Computed values

| compound | space group | system | experimental value | theory | remark | result |
|---|---|---|---|---|---|---|
| Hg4STe3 | Cm | - | - | LDA | doubtful: it includes the strain energy of another functional's geometry | formation energy -0.12 eV per atom |
| Nb<sub>3</sub>Ru | Immm | - | - | HSE06 | doubtful: it includes the strain energy of another functional's geometry | formation energy -0.30 eV per atom |
| TiIrCuGa | F-43m | - | - | HSE06 | - | electronic density of states near the Fermi level (within about 0.2 eV) 0.638 states/eV per atom; average Fermi velocity 3.857 10⁵ m/s |
| PbSnO<sub>3</sub> | R-3 | 9 GPa | PbSnO3 (Fd-3m) at ambient pressure: band gap 2.8 eV (powder, UV-vis diffuse reflectance) | HSE06 | - | calculated band gap 3.47 eV |
| LuCuO<sub>2</sub> | P6<sub>3</sub>/mmc | -1% biaxial strain parallel to (10-10) | - | DD-RSH-CAM | - | calculated E<sub>g</sub>^dir 5.206 eV |
| BaSr<sub>2</sub>Bi<sub>2</sub> | P-3m1 | - | - | HSE06 | doubtful: two programs disagree under PBEsol | mean atomic volume 44.7 Å3/atom |
| K<sub>4</sub>IClBr<sub>2</sub> | I-4 | +0.75% biaxial strain parallel to (001) | - | WC | - | calculated band gap 4.10 eV |
| Cu<sub>2</sub>Ag<sub>2</sub>SnSb | P4mm | - | - | PBEsol | - | mean atomic volume 17.7 Å3/atom |
| ordered In<sub>0.8</sub>Ga<sub>0.2</sub>N | Imm2 | - | - | PBEsol | - | mean atomic volume 14.6 Å3/atom |
| MgCd<sub>3</sub>S<sub>2</sub>Se<sub>2</sub> | R-3m | - | - | r2SCAN | - | calculated E<sub>g</sub>^dir 0.811 eV |
| Bi2 Ce1 Li3 | P-3m1 | - | - | PBEsol | - | formation energy -0.65 eV per atom |
| rock-salt CaTe | - | - | optical gap 4.1 eV | PBEsol+SOC | - | calculated band gap 1.06 eV |
| HfRu<sub>2</sub>Si<sub>2</sub> | I4/mmm | - | - | r2SCAN | - | formation energy -0.78 eV per atom |
| C54 TiGe<sub>2</sub> | Fddd | -1% biaxial strain parallel to (001) | - | HSE03 | - | min. optical phonon freq. at Γ (imag. as negative) 99.17 cm^-1 |
| MgLa<sub>2</sub>ZrO<sub>6</sub> | R3 | - | - | PBEsol | - | min. optical phonon freq. at Γ (imag. as negative) 63.07 cm^-1; mean clamped-ion dielectric constant 4.812; directionally averaged long-wavelength refractive index 2.194; birefringence Δn (n<sub>e</sub> − n<sub>o</sub>) -0.087 |
| ZrS<sub>2</sub> | P2<sub>1</sub>/m | - | - | HISS | - | calculated E<sub>g</sub>^dir 2.574 eV |